We ran GFN1-xTB (tight binding) on Ag6Cu (R-3) and found that its bulk modulus K is 109 GPa.

When tetragonal Ag2GaPd4Zn (P4/mmm) (on the lattice of Pd4Ag2ZnHg) is calculated with DFT-HSE06, the bulk modulus K is 94 GPa.

We ran PET-MAD-S 1.6+D3(BJ) (machine-learned potential) on triclinic C6H22Br4N2Sn (P-1) and found that its bulk modulus K is 12 GPa.

We ran PET-MAD-S 1.6 (machine-learned potential) on tetragonal AtO4Y3 (P4/mmm) and found that its bulk modulus K is 70 GPa.

We ran DFT-PBEsol on orthorhombic BaOSe2Si (P2_12_12_1) and found that its bulk modulus K is 30 GPa.

We ran DFT-PBEsol on CaCu2Al (R-3m) and found that its bulk modulus K is 61 GPa.

When orthorhombic Fe4NiPt3 (Pmmm) is calculated with EAM (force field), the bulk modulus K is 184 GPa.

We ran PET-OMat-S (machine-learned potential) on tetragonal Au6Si (P4/mmm) and found that its bulk modulus K is 124 GPa.

When NiAs-type PtSn (P63/mmc) is calculated with DFT-PBEsol, the bulk modulus K is 148 GPa.

When cubic HfIr3 (Pm-3m) is calculated with DFT-HSE06, the bulk modulus K is 308 GPa. Experiment gives it a bulk modulus of 279 GPa (powder, high-pressure X-ray diffraction).

We ran DFT-PBEsol on orthorhombic CsF5FrMn (Pmmm) and found that its bulk modulus K is 23 GPa.

When trigonal AlCuNi (P3m1) is calculated with EAM (force field), the bulk modulus K is 73 GPa.